Computed values

MoP in P-6m2 (-2.25% biaxial strain in the (0001) plane) was studied in LDA (remark: without LO-TO splitting), where its top zone-centre optical mode equals 440 1/cm. Measurements on unstrained MoP (P-6m2) find a highest zone-centre phonon of 409 cm⁻¹ (single crystal, Raman at room temperature).
Sb2Te3 in R-3m (-1% biaxial strain in the (0001) plane) was studied in PBE+D3(BJ) (remark: without LO-TO splitting), where its top zone-centre optical mode equals 171 1/cm. Experimentally, unstrained Sb2Te3 (rhombohedral, R-3m) has a highest zone-centre phonon of 165 cm⁻¹ (Raman spectroscopy).
the Au-Cd compound Au₃Cd in No. 221 (P = 3 GPa) was studied in AM05 (remark: without LO-TO splitting), where its top zone-centre optical mode equals 156 1/cm.
hafnium platinum nickel silicide (HfPt₂NiSi₄) in No. 6 was studied in PET-OMat-S (machine-learned potential) (remark: without LO-TO splitting), where its top zone-centre optical mode equals 361 1/cm.
Pt5B in I4/mmm was studied in PET-OMat-S (machine-learned potential) (remark: without LO-TO splitting), where its top zone-centre optical mode equals 773 1/cm.
GeSi₃ in No. 156 (under uniaxial strain of -0.8% in the [0001] direction) was studied in PBEsol (remark: without LO-TO splitting), where its top zone-centre optical mode equals 491 1/cm. Measurements on Si0.75Ge0.25 (diamond-type random alloy, Fd-3m) find a highest zone-centre phonon of 502 cm⁻¹ (film, 300 K, Raman scattering).
Within MACE-MPA-0 (machine-learned potential), SrSnCO in No. 156 (remark: without LO-TO splitting) is found to have a top zone-centre optical mode of 462 1/cm.
gallium scandium nitride (GaSc₂N₃) in No. 156 was studied in PBEsol (remark: without LO-TO splitting), where its top zone-centre optical mode equals 669 1/cm.
cadmium mercury sulfide (CdHgS₂) in No. 156 ([0001] axis strained by +2%, remaining dimensions unchanged) was studied in Stillinger-Weber (force field) (remark: without LO-TO splitting), where its top zone-centre optical mode equals 364 1/cm.
gamma-TiAl in No. 123 (P = 9 GPa) was studied in PBE (remark: without LO-TO splitting), where its top zone-centre optical mode equals 344 1/cm.
Within r2SCAN, coloradoite (HgTe) (remark: without LO-TO splitting) is found to have a top zone-centre optical mode of 101 1/cm. When HgTe (zinc blende, F-43m) is measured, the highest zone-centre phonon is 116 cm⁻¹ (film, 1.5 K, resonant Raman scattering).
Within PET-MAD-S 1.6 (machine-learned potential), zirconium vanadium silicide (ZrVSi₂) in No. 47 (remark: without LO-TO splitting) is found to have a top zone-centre optical mode of 415 1/cm.
Within PBE+D3(BJ), InGa₃Te₂Se₂ in No. 156 (remark: without LO-TO splitting) is found to have a top zone-centre optical mode of 282 1/cm.
lutetium scandium indium nitride (Lu₂ScInN₄) in No. 119 was studied in PBEsol (remark: without LO-TO splitting), where its top zone-centre optical mode equals 499 1/cm.
tantalum silicide (TaSi) in No. 225 was studied in optB88-vdW (remark: without LO-TO splitting), where its top zone-centre optical mode equals 348 1/cm.
Ti2N2O in Cmc21 was studied in MACE-MPA-0 (machine-learned potential) (remark: without LO-TO splitting), where its top zone-centre optical mode equals 743 1/cm.
Within PBEsol, the Zr-Cr-W-Re compound Zr₂Cr₂WRe in No. 12 (remark: without LO-TO splitting) is found to have a top zone-centre optical mode of 333 1/cm.
copper oxide (Cu₂O) in No. 224 ((110) biaxial strain, ε∥ = +2.4%, ε⊥ = 0) was studied in MACE-MPA-0 (machine-learned potential) (remark: without LO-TO splitting), where its top zone-centre optical mode equals 547 1/cm. In experiments on unstrained Cu2O (cuprite, Pn-3m), the highest zone-centre phonon is 605 cm⁻¹ (single crystal, infrared reflectance with Kramers-Kronig transformation).
Within MACE-MPA-0 (machine-learned potential), CoAl5 in R-3c (remark: without LO-TO splitting) is found to have a top zone-centre optical mode of 346 1/cm.
potassium silver antimonide (K₂AgSb) in No. 63 was studied in PBE (remark: without LO-TO splitting), where its top zone-centre optical mode equals 184 1/cm.
cubic perovskite BaTiO₃ ([110] axis strained by -2.4%, remaining dimensions unchanged) was studied in SevenNet-l3i5 (machine-learned potential) (remark: without LO-TO splitting), where its top zone-centre optical mode equals 484 1/cm. In the lab, unstrained BaTiO3 (P4mm) shows a highest zone-centre phonon of 519 cm⁻¹ (polycrystal, Raman).
NiSi2 in Fm-3m was studied in LDA (remark: without LO-TO splitting), where its top zone-centre optical mode equals 336 1/cm.
Al₂AsSb in No. 156 was studied in PBEsol (remark: without LO-TO splitting), where its top zone-centre optical mode equals 354 1/cm.
Within PBEsol, SnSiO₄ in No. 119 (remark: without LO-TO splitting) is found to have a top zone-centre optical mode of 846 1/cm.